Computed values

[r2SCAN] N5 Zr6(110) surface (C2/m), 4.6 Å film: surface energy per unit area = 2.27 J/m²
[PBEsol+DMFT] Cu2 Mn1 Zn6(100) surface (C2/m), 10.5 Å film (remark: not the ground state): largest long-lived d-shell local moment in the paramagnetic state = 3.031 Bohr magnetons, max. d-shell μ_inst = 3.232 Bohr magnetons
[r²SCAN+D4] As1 Ga2 In3 Sb4 (Imm2): ΔH_f = -0.23 eV/atom
[PBEsol] La3 N1 P1 Sb1(010) surface (P21/m), 12.9 Å film: electron affinity = 2.68 eV
[LDA] Al8 Fe5 (I-43m): density of states N(E) averaged over approximately E_F ± 0.4 eV = 0.607 states/eV per atom, near-E_F spin polarization = -44.94 %, maximum local spin moment = 1.648 Bohr magnetons
[LDA] Cu1 Ge2 Sr1 Zn1(100) surface (P4/nmm), 8.6 Å film: E_vac − E_F = 3.78 eV
[PET-MAD-S 1.6 (machine-learned potential)] Ag4 Sc5 Si1 (P4/mmm): average volume per atom = 19.6 Å^3/atom
[r2SCAN] BaPb3 (R-3m), (0001) surface, 22.6 Å film: E_vac − E_F = 3.05 eV
[PET-OMat-S+D3(BJ) (machine-learned potential)] Ga6 In2 S1 Se7 (P3m1), chlorine substitutional on selenium (site 3 of 7), 1 in 21: ΔE_sub = 0.07 eV
[PBEsol+SOC] Fe3O4 (Fd-3m) (remark: doubtful: the cells may be in different spin or electronic states, so their differences needn't come from the stated change): density of states N(E) averaged over approximately E_F ± 0.4 eV = 0.867 states/eV per atom, maximum local spin moment = 3.353 Bohr magnetons; vs experiment: ordered moment 3.82 μB (for Fe, A site, polarized neutron diffraction)
[PBEsol] Ba1 Cu2 Ga1 S4(100) surface (I-42m), 9.5 Å film (remark: doubtful: the cell's symmetry or starting geometry may have kept it from a lower structure): surface energy per unit area = 0.38 J/m²
[PBEsol] Au2 Ba1 Ca1 Sb2 (P-3m1): calculated energy of the lowest unoccupied state relative to the highest occupied state = 0.000 eV
[r²SCAN+SOC] Sn5 Sr3 (Cmcm), indium substitutional on tin (11-fold site), 1 in 20: density of states N(E) averaged over approximately E_F ± 0.4 eV = 0.391 states/eV per atom
[BEEF-vdW] ZrTi4Ir (C2/m): density of states N(E) averaged over approximately E_F ± 0.4 eV = 1.198 states/eV per atom
[r2SCAN] Al1 Ga3 In1 Sb5 (Cm): directionally averaged hole effective mass (harmonic mean) = 0.083 m0
[PBEsol] Fe4 Li1 P4 U1 (Cmmm): Li–neighbour distance averaged over the 16 closest atoms = 2.909 Å
[PBEsol+DMFT] Sn1 Ti1 Zr1(100) surface (I4/mmm), 5.9 Å film: largest long-lived d-shell local moment in the paramagnetic state = 0.888 Bohr magnetons, max. d-shell μ_inst = 1.848 Bohr magnetons, quasiparticle mass enhancement = 1.409
[PBEsol] AlBiS2 (P2/c), (110) surface, 9.6 Å film: calculated lowest direct bandgap = 0.825 eV
[r²SCAN+D3(BJ)-ATM] ZrV2Ga4 (I4/mmm), (101) surface, 8.0 Å film: surface energy per unit area = 1.86 J/m²
[PBEsol] corundum-type titanium(III) oxide: average volume per atom = 10.1 Å^3/atom; vs experiment: volume 10.44 Å³/atom (diffraction)
[PET-MAD-S 1.6 (machine-learned potential)] Ag2 Ba1 Pd1(11-20) surface (R-3m), 9.3 Å film: surface energy per unit area = 0.84 J/m²
[r2SCAN] dihafnium silicide(10-10) surface (P-62m), 12.5 Å film: density of states N(E) averaged over approximately E_F ± 0.2 eV = 0.657 states/eV per atom
[PET-OMat-S (machine-learned potential)] Fe5 Ni7 (Cmmm): ΔH_f = -0.02 eV/atom
[HSE06] alpha-PbO2 (Pbcn), F substituting for O, 1 in 16: calculated energy of the lowest unoccupied state relative to the highest occupied state = 0.000 eV
[r2SCAN] MoNiB2 (P21/m), (110) surface, 11.6 Å film: surface energy per unit area = 2.74 J/m²
[r2SCAN] C3 Hf1 Nb1 V1(11-20) surface (P3m1), 7.8 Å film: mean nearest-neighbour distance = 2.076 Å, film thickness measured between the outermost atomic centers = 6.362 Å, shortest interatomic distance = 1.914 Å
[HISS] MgCd2Hg2Te5 (Imm2), (010) surface, 9.2 Å film: calculated band-gap energy = 2.11 eV
[r²SCAN+D3(BJ)] CuZrBr6 (C2), neutral Br vacancy (next to 1 Cu), 32-atom cell: avg. 1NN radial relaxation around the defect (+ outward, − inward) = 0.322 Å, greatest distance moved by any host atom = 0.973 Å
[LDA] Mg1 Ni1 Sc1 (P4/mmm): density of states N(E) averaged over approximately E_F ± 0.2 eV = 0.711 states/eV per atom
[r2SCAN] Ba2PdAu6Si (R-3m), neutral Ba vacancy, 30-atom cell: avg. 1NN radial relaxation around the defect (+ outward, − inward) = -0.014 Å, greatest distance moved by any host atom = 0.290 Å
[PET-OMat-S (machine-learned potential)] Au1 Hf4 Rh1 (P4/mmm), neutral hafnium vacancy (12-fold site), 24-atom cell, from the pure elements: energy of formation = 3.12 eV
[v2-sregTM] F2 O2 Rb1(010) surface (C2/m), 6.6 Å film (remark: doubtful: the cells may differ in a second way, such as a distortion that only some of them made, so their differences needn't come from the stated change): E_vac − E_F = 5.74 eV